Simulation summary

At the GGA-PBEsol level, In$_{2}$PAs (space group P$\bar{4}$m2, tetragonal) shows a volume of 27 Å³ per atom.

According to PET-MAD-S 1.6+D3(BJ) (machine-learned potential), Mg$_{7}$S$_{4}$Se$_{3}$ (space group R3m, rhombohedral) has a volume of 24 Å³ per atom.

According to LDA, marcasite-type FeSe$_{2}$ has a volume of 16 Å³ per atom. As measured, it has a volume of 16.48 Å³/atom (50 K, diffraction).

At the r²SCAN level, Ti$_{7}$C$_{3}$N$_{4}$ (space group R3m, rhombohedral) ((11$\bar{2}$0)-plane biaxial strain: -1.5%) shows a volume of 10 Å³ per atom.

At the GFN1-xTB (tight binding) level, Co$_{2}$NiSi$_{6}$ (space group Immm, orthorhombic) (pressurized to 8 GPa) shows a volume of 13 Å³ per atom.

According to BLYP, TaCu (space group P-6m2) has a volume of 16 Å³ per atom.

At the SevenNet-l3i5 (machine-learned potential) level, Fe$_{3}$SSe$_{2}$ (space group P$\bar{3}$m1, trigonal) shows a volume of 14 Å³ per atom.

At the rev-vdW-DF2 level, WSTe (space group P$\bar{6}$m2, hexagonal) shows a volume of 21 Å³ per atom.

At the GGA-PBEsol level, Ta$_{3}$V$_{3}$B$_{8}$ (space group Cm, monoclinic) ((001)-plane biaxial strain: -2.4%) shows a volume of 9 Å³ per atom.

At the PET-OMat-S (machine-learned potential) level, HfPb (space group Pm-3m) shows a volume of 24 Å³ per atom.

According to SevenNet-0 (machine-learned potential), Na$_{6}$PBi (space group R$\bar{3}$m, rhombohedral) ((0001)-plane biaxial strain: +3.6%) has a volume of 27 Å³ per atom.

At the GFN1-xTB (tight binding) level, In$_{3}$Ga$_{2}$P$_{5}$ (space group I$\bar{4}$m2, tetragonal) shows a volume of 25 Å³ per atom.

At the PET-OMat-S (machine-learned potential) level, Ni$_{3}$Cu$_{3}$Sn$_{2}$ (space group R$\bar{3}$m, rhombohedral) (pressurized to 20 GPa) shows a volume of 12 Å³ per atom.

According to GGA-PBEsol, wurtzite InN (space group P6$_{3}$mc, hexagonal) has a volume of 15 Å³ per atom. When it is measured, the volume is 15.39 Å³/atom (diffraction).

According to PET-OMat-S (machine-learned potential), Li2PdIn (space group F-43m) has a volume of 16 Å³ per atom.

According to r²SCAN, HgZn$_{3}$Se$_{2}$Te$_{2}$ (space group Pm, monoclinic) has a volume of 27 Å³ per atom.